First-principles data

vdW-DF-cx predicts that In2Fe2STe3 (space group P3m1) (remark: doubtful: it includes the strain energy of another functional's geometry) has a formation energy of 0.09 eV per atom.
OFR2 gives VCrGaC (space group P63mc) (remark: doubtful: it includes the strain energy of another functional's geometry) a formation energy of -0.36 eV per atom.
In experiments on Cu2ZnSnS4 (I-4), the formation enthalpy is -467.6 kJ/mol. PET-OMat-S (machine-learned potential) gives CZTS (space group Aem2) a formation energy of -0.40 eV per atom.
r2SCAN predicts that HfZr3Mo2Si4 (space group Imma) has a formation energy of -0.84 eV per atom.
RPA@PBEsol predicts that MgMnCoPt (space group F-43m) (remark: doubtful: it includes the strain energy of another functional's geometry) has a formation energy of -0.30 eV per atom.
HSE06 predicts that MoCu (space group Pm-3m) (remark: doubtful: it includes the strain energy of another functional's geometry) has a formation energy of 0.66 eV per atom.
r2SCAN predicts that Pb7Bi3O2 (space group I4/mmm) has a formation energy of -0.30 eV per atom.
r2SCAN gives URuSb2 (space group P4/nmm) (remark: doubtful) a formation energy of -0.50 eV per atom.
SOGGA gives Ni2AuSn (space group Amm2) (remark: doubtful: it includes the strain energy of another functional's geometry) a formation energy of -0.11 eV per atom.
SG4 gives C6H18Si2Se (space group C2/c) (remark: doubtful: it includes the strain energy of another functional's geometry) a formation energy of -0.23 eV per atom.
r2SCAN+rVV10 gives Cs4Ag2PBi (space group Amm2) a formation energy of -0.43 eV per atom.
r2SCAN+rVV10 predicts that CSe2 (space group P63/mmc) has a formation energy of 1.66 eV per atom.
PBEsol predicts that CuInSn (space group R-3m) has a formation energy of 0.05 eV per atom.
LDA gives Al6MoO12 (space group R-3) (remark: doubtful: it includes the strain energy of another functional's geometry) a formation energy of -3.01 eV per atom.
TM gives C2H7N3O2 (space group P-1) (remark: doubtful: it includes the strain energy of another functional's geometry) a formation energy of -0.24 eV per atom.
rev-vdW-DF2 predicts that W3As4 (space group I4/mmm) (remark: doubtful: it includes the strain energy of another functional's geometry) has a formation energy of 0.18 eV per atom.
LDA gives Zr3NbMg2C2 (space group P-3m1) (P3m1 order with 0% unlike pairs) (remark: doubtful: it includes the strain energy of another functional's geometry) a formation energy of -0.42 eV per atom.
TM predicts that CdAuP (space group P63/mmc) has a formation energy of 0.17 eV per atom.
HSE06 predicts that CsHgScCl6 (space group P312) has a formation energy of -1.75 eV per atom.
revTPSS predicts that Ba2AgPd3Al4 (space group P-4m2) (remark: doubtful: it includes the strain energy of another functional's geometry) has a formation energy of -0.47 eV per atom.
HSE06+D3(BJ) predicts that Mg2Al2Te5 (space group P-3m1) (remark: doubtful: it includes the strain energy of another functional's geometry) has a formation energy of -0.70 eV per atom.
PBEsol+D3(BJ) gives NaP3O4Br2 (space group Amm2) a formation energy of -1.16 eV per atom.
Experiment gives Cs2ThCl6 (P-3m1) a formation enthalpy of -2128 kJ/mol (298 K, solution calorimetry in hydrochloric acid). r2SCAN+SOC predicts that Cs2ThCl6 (space group Fm-3m) (remark: doubtful: it includes the strain energy of another functional's geometry) has a formation energy of -2.45 eV per atom.
r2SCAN gives Y4AlBi5 (space group I4/m) a formation energy of -0.77 eV per atom.